We ran hybrid DFT (HSE06) on Al3 Cu1 Ru2 (No. 38) (remark: without LO-TO splitting) and found that its top optical phonon is 472 cm-1.

We ran MACE-MPA-0 (machine-learned potential) on Cu1 Zn2 Zr3 (No. 123) (remark: without LO-TO splitting) and found that its top optical phonon is 171 cm-1.

When Al4 As1 P1 Sb2 (No. 38) is calculated with DFT (r2SCAN) (remark: without LO-TO splitting), the top optical phonon is 374 cm-1.

In the lab, unstrained Sr2CuO3 (Immm) shows a volume of 14.54 Å³/atom (diffraction). When Sr2CuO3 (Immm) (-1% biaxial strain in the (010) plane) is calculated with PET-OMAD-S (machine-learned potential), the volume is 14.0 Å³/atom.

We ran PET-OMat-S+D3(BJ) (machine-learned potential) on Cs1 P1 Zn1 (No. 194) (remark: without LO-TO splitting) and found that its top optical phonon is 308 cm-1.

When Mg6TiO8 (Fm-3m) is calculated with DFT-PBEsol, the theoretical smallest direct gap is 3.720 eV.

Measurements on unstrained TiN (Fm-3m) find a volume of 9.51 Å³/atom (diffraction). When rock-salt titanium nitride ((111) in-plane biaxial strain of +1.2%) is calculated with DFT-PBEsol, the volume is 9.4 Å³/atom.

We ran DFT (r2SCAN) on InAl3As4 (R3m) (remark: doubtful) and found that its lattice thermal conductivity along the c axis at 300 K is 13.85 W/(m K).

When alpha-Sr2CrO4 (I4/mmm) is calculated with PBEsol+SOC, the net moment is 0.28 μB/atom.

We ran DFT-PBEsol on Ti$_2$ZnN MAX phase and found that its volume is 12.8 Å³/atom.

When MgTiO3 (R-3) is measured, the volume is 10.26 Å³/atom (diffraction). When magnesium titanate (No. 63) is calculated with TM, the volume is 9.7 Å³/atom.

We ran rVV10 on Pt3 S4 Se2 (No. 12) and found that its volume is 20.2 Å³/atom.

When BaMgPO4F (C2/c) is calculated with DFT (LDA) (remark: doubtful: it includes the strain energy of another functional's geometry), the energy of formation is -3.29 eV/atom.

We ran DFT (LDA) on Hf7 Ir1 (No. 139) and found that its theoretical band gap is 0.00 eV.

We ran DFT-PBEsol on In3 Sb2 Se6 Y1 (No. 8) and found that its hole mass (harmonic mean over directions) is 0.268 m_e, its shear modulus (Hill average) is 16.58 GPa, its Young's modulus (Hill average) is 42.90 GPa, its Poisson's ratio (Hill average) is 0.294 and its longitudinal speed of sound in a polycrystal is 3.122 km/s.

We ran hybrid DFT (HSE06) on Ag1 Bi1 O2 (No. 166) (remark: doubtful: it includes the strain energy of another functional's geometry) and found that its energy of formation is -0.69 eV/atom.

We ran OFR2 on Ga1 Ir1 Mn1 (No. 107) (remark: not the ground state) and found that its net moment is 0.46 μB/atom.

We ran DFT-PBEsol on Pb4 Sn1 Te5 (No. 166) (-3% biaxial strain in (0001), no Poisson relaxation) (remark: without LO-TO splitting) and found that its top optical phonon is 141 cm-1.

When Ti4C2GeCd (P-6m2) is calculated with DFT (r2SCAN), the density is 5.894 g/cm³, the mean distance to the nearest neighbour is 2.307 Å, the lattice constant a is 3.088 Å, the lattice constant c is 13.67 Å and the mean distance from the Cd site to its 12 nearest neighbours is 3.067 Å.

When Ba1 Cu2 Mg1 O8 V2 (No. 147) is calculated with DFT-PBEsol, the hole mass (harmonic mean over directions) is 3.133 m_e, the shear modulus (Hill average) is 43.46 GPa, the Young's modulus (Hill average) is 115.4 GPa, the elastic constant C11 is 187.3 GPa and the elastic constant C12 is 105.7 GPa.

When La4NiPt3Zn2 (Cm) is calculated with DFT-PBEsol, the longitudinal speed of sound in a polycrystal is 3.613 km/s, the transverse speed of sound in a polycrystal is 1.644 km/s and the elastic Debye temperature is 198.5 K.

When Bi3 O2 Sb1 Se4 (No. 8) is calculated with DFT (r2SCAN), the lattice constant a is 15.70 Å, the lattice constant b is 4.015 Å, the lattice constant c is 7.968 Å, the density is 7.251 g/cm³, the mean distance to the nearest neighbour is 2.441 Å and the β of the conventional cell is 90.63 °.

When As1 Ca1 Mn2 N1 (No. 63) is calculated with DFT-PBEsol, the volume is 13.7 Å³/atom.

We ran MACE-MPA-0 (machine-learned potential) on As5 Nb6 P1 (No. 189) and found that its shear modulus (Hill average) is 105.8 GPa, its Young's modulus (Hill average) is 261.4 GPa, its elastic constant C11 is 240.3 GPa, its elastic constant C12 is 80.96 GPa, its elastic constant C13 is 122.4 GPa and its elastic constant C33 is 418.5 GPa.